Simulation summary

compound	space group	system	method	remark	result	expt.
calcite-type AlBO$_3$	#167	-	BLYP	-	directional harmonic mean hole mass ⟨1/m$_h$*⟩⁻¹ 1.341 mₑ	-
MoSeTe	#186	+1% biaxial strain in (0001), no Poisson relaxation	PBE+D3(BJ)	without LO-TO splitting	highest optical phonon frequency at Γ 318 cm^-1	-
Ga$_4$AsSb$_2$P	#6	-	DFT (PBE)	without LO-TO splitting	highest optical phonon frequency at Γ 316 cm^-1	-
CrIr$_3$Si$_4$	#146	-	DFT (PBE)	doubtful: it includes the strain energy of another functional's geometry	formation energy from the elements -0.4 eV per atom	-
Si$_8$C$_5$Ge$_3$	#8	-	DFT (PBEsol)	-	atomic volume 14 Å³/atom	-
cubic perovskite CsCdF3	Pm-3m	-	PBE+U	-	Hill shear modulus 24.04 GPa; E$_{VRH}$ 62.75 GPa; C$_{11}$ 94.03 GPa; C$_{12}$ 33.58 GPa; C$_{44}$ 20.61 GPa	shear modulus 28.5 GPa (single crystal), C11 107.8 GPa (elastic wave velocities), C12 40.5 GPa (elastic wave velocities), C44 25 GPa (elastic wave velocities)
Fe$_3$MnPtNi	#99	-2.25% biaxial strain in (001), no Poisson relaxation	DFT (r2SCAN)	-	net spin moment 2.0 μ_B/atom	-
AlBN$_2$	#38	at 1.5 GPa	hybrid DFT (HSE06)	-	calculated E$_g$ (direct) 4.078 eV	-